First-principles data

* Li4Ge2S5O (Cm, no. 8): HSE06 volume 18.1 Å³ per atom
* AuAgCu8 (P2/m, no. 10): PBEsol volume 12.7 Å³ per atom
* Ag4CaBa3Se2Te2F4 (I4mm, no. 107): r2SCAN volume 22.9 Å³ per atom
* B2 VRu (Pm-3m), started as CsCl type: LDA volume 12.8 Å³ per atom [experimental value: volume 13.50 Å³/atom (diffraction)]
* N (P2_1, no. 4), under 1 GPa: rev-vdW-DF2 volume 17.6 Å³ per atom
* Ti5Al11 (P4mm), +1.2% uniaxial strain along [110]: r2SCAN volume 15.8 Å³ per atom
* C22H10Cl4N2 (P-1, no. 2), under 3 GPa: PET-OMat-S+D3(BJ) (machine-learned potential) volume 10.5 Å³ per atom [experimental value: C22H10Cl4N2 (P-1) at ambient pressure: volume 12.57 Å³/atom (174 K, diffraction)]
* ordered Ta0.5Nb0.5Te2 (R3m, no. 160): optB86b-vdW volume 26.3 Å³ per atom
* Au2Pb3 (P63/mmc), +0.5% biaxial strain in the (0001) plane: HSE06 volume 27.1 Å³ per atom
* Mn4YBaP4 (P4/mmm, no. 123), under 3 GPa: HSE12s (remark: doubtful) volume 19.6 Å³ per atom
* CdPb4S3Se2 (I4/mmm, no. 139), -2.4% uniaxial strain parallel to [001]: r2SCAN volume 26.5 Å³ per atom
* AgGe2Te3 (C2/c, no. 15): MACE-MPA-0 (machine-learned potential) volume 26.4 Å³ per atom
* WMn3O6 (R-3, no. 148), -1.5% uniaxial strain parallel to [11-20]: r2SCAN (remark: not the ground state) volume 11.8 Å³ per atom [experimental value: unstrained WMn3O6 (R-3): volume 11.96 Å³/atom (diffraction)]
* Sn6Mn (Cmcm, no. 63), under 1 GPa: PBEsol volume 23.7 Å³ per atom
* WNbNaO6 (P-42_1m, no. 113), (001) in-plane biaxial strain of -1%: HSE06 volume 12.3 Å³ per atom
* Nb3B2 (P4/mbm, no. 127), +2% uniaxial strain parallel to [110]: PET-MAD-S 1.6 (machine-learned potential) volume 12.9 Å³ per atom
* BaTeCl (C2/m, no. 12): r2SCAN volume 34.8 Å³ per atom
* KTlHg2Sb2 (P-3m1): PBEsol volume 31.7 Å³ per atom
* Hf2Nb3WN6 (Amm2): HSE06 volume 10.7 Å³ per atom
* BiInAgCo (Pmn2_1, no. 31): LDA volume 19.5 Å³ per atom
* Zr4MoN5 (R-3m): PBEsol volume 11.4 Å³ per atom
* Bi4CuAu4 (I-42m, no. 121), under 2 GPa: HSE06 volume 23.6 Å³ per atom
* SrCsCO3F (P-6m2, no. 187), (11-20) in-plane biaxial strain of -1%: PBEsol volume 17.0 Å³ per atom
* PbGe2Cl6 (C2/m, no. 12): r2SCAN volume 34.2 Å³ per atom